First-principles data

## Rb$_{2}$UHfO$_{6}$ (No. 225)
r2SCAN results
calculated smallest valence-to-conduction band separation at the same k-point: 2.21 eV
calculated band gap with SOC: 1.90 eV

## Ge (No. 136)
HSE06 results
calculated smallest valence-to-conduction band separation at the same k-point: 1.56 eV
calculated band gap with SOC: 1.55 eV

## C$_{6}$H$_{11}$N$_{3}$ (No. 15)
HSE06 results
calculated smallest valence-to-conduction band separation at the same k-point: 5.39 eV
calculated band gap with SOC: 5.37 eV

## CrTiGeO6 (P4_2nm, #102)
HSE06 results
calculated smallest valence-to-conduction band separation at the same k-point: 2.06 eV

## TmAlS$_{3}$ (No. 40)
HSE06 results
remark: 4f levels left out
calculated smallest valence-to-conduction band separation at the same k-point: 3.39 eV

## CdPuO$_{4}$ (No. 65)
r2SCAN+U results
calculated smallest valence-to-conduction band separation at the same k-point: 1.21 eV
calculated band gap with SOC: 1.11 eV

## SbBr3 (Pnma)
HSE06 results
calculated smallest valence-to-conduction band separation at the same k-point: 3.91 eV
calculated band gap with SOC: 3.67 eV
calculated min. direct gap (incl. SOC): 3.78 eV

## MoSeS$_{3}$Cl (No. 2)
HSE06 results
calculated smallest valence-to-conduction band separation at the same k-point: 2.48 eV
calculated band gap with SOC: 2.18 eV

## Pb$_{4}$SeCl$_{6}$ (No. 8)
r2SCAN+rVV10 results
calculated smallest valence-to-conduction band separation at the same k-point: 2.48 eV
calculated band gap with SOC: 1.94 eV

## CuInSb$_{2}$S$_{5}$ (No. 36)
HSE06 results
calculated smallest valence-to-conduction band separation at the same k-point: 1.41 eV
calculated band gap with SOC: 1.38 eV
calculated min. direct gap (incl. SOC): 1.38 eV

## β-GaO(OH) (Pmn21)
HSE06 results
calculated smallest valence-to-conduction band separation at the same k-point: 5.21 eV
calculated band gap with SOC: 5.20 eV
expt.: GaO(OH) (Pnma): band gap 4.9 eV (nanostructure, UV-vis absorption), band gap 5.27 eV (film)

## C$_{11}$H$_{15}$NO$_{3}$ (No. 2)
HSE06 results
calculated smallest valence-to-conduction band separation at the same k-point: 4.35 eV
calculated band gap with SOC: 4.29 eV